Simulation summary

At the r²SCAN level, trigonal Ru2NiAl3 in No. 164 (+3% biaxial strain in the (0001) plane) shows a lowest optical phonon at the zone centre (negative if imaginary) of 173.4 cm⁻¹.

According to r2SCAN+rVV10, L12 ZnPt3 in No. 221 has a volume of 14.6 Å³ per atom. In the lab, ZnPt3 (Pm-3m) shows a volume of 14.75 Å³/atom (diffraction).

According to PBEsol, orthorhombic CdPbGeO4 in No. 26 (+0.8% biaxial strain in the (100) plane) has a volume of 14.0 Å³ per atom.

At the PBEsol level, FePtF6 in R-3 (on the lattice of CuPtF6) (remark: without LO-TO splitting) shows a highest zone-center phonon of 532 cm⁻¹.

According to r²SCAN, B3 magnesium selenide has a shear modulus (Hill average) of 17.95 GPa, a Young's modulus (Hill average) of 48.15 GPa, an elastic constant C11 of 63.83 GPa, an elastic constant C12 of 43.71 GPa, an elastic constant C44 of 26.45 GPa and a Poisson's ratio (Hill average) of 0.341.

According to OFR2, hexagonal WC in P-6m2 (-3% biaxial strain in the (11-20) plane) has a density of states within about 0.2 eV of the Fermi level of 0.147 states/eV per atom, an energy relative to the unstrained cell of 56.09 meV/atom and a mean in-plane stress, positive in tension of -29.23 GPa.

According to HSE06, orthorhombic YScIn2N4 in No. 25 has a calculated smallest direct gap of 2.634 eV.

According to PET-MAD-S 1.6 (machine-learned potential), orthorhombic LaNiO3 in No. 74 (+1.5% shear strain between [010] and [001]) has a lowest optical phonon at the zone centre (negative if imaginary) of 60.82 cm⁻¹.

According to LDA, monoclinic HgPbSe2 in No. 8 (at 4 GPa) has a calculated smallest direct gap of 0.947 eV.

At the SCAN+rVV10 level, rhombohedral Sc2SeP in No. 166 (remark: doubtful: it includes the strain energy of another functional's geometry) shows a formation energy of -1.84 eV per atom.

According to PBEsol, tetragonal YNiP2 in No. 119 has a formation energy of -1.14 eV per atom.

At the r²SCAN level, tetragonal CaMgIn in No. 129 (at 4 GPa) (remark: without LO-TO splitting) shows a highest zone-center phonon of 269 cm⁻¹.

According to r2SCAN+D3(BJ), orthorhombic TiGeSi2O8 in No. 71 (+1.6% biaxial strain in the (001) plane) has a volume of 9.0 Å³ per atom.

At the optB88-vdW level, GaAl5P5Sb in P3m1 (remark: doubtful: it includes the strain energy of another functional's geometry) shows a formation energy of -0.57 eV per atom.

At the PBEsol level, Ba2CdSb2 in Cmc21 shows an elastic Debye temperature of 175.8 K.

At the PET-OMat-S (machine-learned potential) level, tetragonal TiIr4Al3 in No. 139 shows a shear modulus (Hill average) of 107.1 GPa, a Young's modulus (Hill average) of 277.2 GPa, an elastic constant C11 of 350.5 GPa, an elastic constant C12 of 161.6 GPa, an elastic constant C13 of 173.4 GPa and an elastic constant C33 of 309.1 GPa.